Formula & Space group & System & Method & Remark & Result & experiment \\
\hline
ordered Zr$_{0.5}$Ti$_{0.5}$N & R$\bar{3}$m & - & PW91 & - & density of electronic states g(E) within roughly 0.2 eV on either side of the Fermi level 0.410 states/eV per atom; ⟨v$_F$⟩ 6.521 10⁵ m/s & - \\
SbBiO4 & Cmcm & - & LDA & doubtful & average nearest-neighbour interatomic distance 2.016 Å; cell length b 14.92 Å; mean bond length between the Sb site and its 6 nearest neighbours 1.967 Å & - \\
Heusler Ru$_2$FeSn & - & - & LDA & - & density of electronic states g(E) within roughly 0.2 eV on either side of the Fermi level 0.830 states/eV per atom; ⟨v$_F$⟩ 3.005 10⁵ m/s; spin polarisation in the vicinity of the Fermi level 39.25 %; maximum local spin moment 2.850 μ_B & ordered moment = 3.16 μB (for Fe, at 15 K, by neutron diffraction, on a powder) \\
MgZnPI & - & freestanding sheet, ε$_{yy}$ = +3%, other strain components zero, y in-plane and ⊥ shortest lattice vector & PW91 & doubtful & CBM depth below vacuum 2.22 eV & - \\
Chevrel-phase Mo$_6$SnS$_8$ & - & - & GFN1-xTB (tight binding) & - & cell volume per atom 18.7 A^3/atom & volume = 18.39 Å³/atom (diffraction) \\
ordered CdSe$_{0.75}$Te$_{0.25}$ & P3m1 & - & r2SCAN & - & theoretical E$_{gap}$ 0.56 eV & - \\
Y$_2$NBr$_3$ & Ibam & under 3 GPa pressure & r2SCAN & - & cell volume per atom 23.2 A^3/atom & - \\
AuGaTe$_2$ & I4$_1$/amd & - & PBE & doubtful: the k-mesh, or the interpolation on it, may be too coarse & density of electronic states g(E) within roughly 0.4 eV on either side of the Fermi level 0.459 states/eV per atom & - \\
ZrCrN$_2$ & P4/mmm & - & MACE-MPA-0 (machine-learned potential) & without LO-TO splitting & maximum zone-center phonon frequency (no LO-TO splitting) 485 1/cm & - \\
WVS4 & P-6m2 & - & PBE & - & total magnetic moment per atom 0.13 μB per atom & - \\
Ga$_2$AlNAs$_2$ & P3m1 & - & MACE-MPA-0 (machine-learned potential) & - & cell volume per atom 18.8 A^3/atom & - \\
Ga5AlN6 & Cm & +0.8% biaxial strain in the (001) plane & PBEsol & - & lattice parameter a 11.78 Å; cell length b 3.195 Å; cell parameter along the c axis 7.488 Å; calculated density 5.618 g/cm³; average nearest-neighbour interatomic distance 1.933 Å; min. Al–1NN distance 1.905 Å & - \\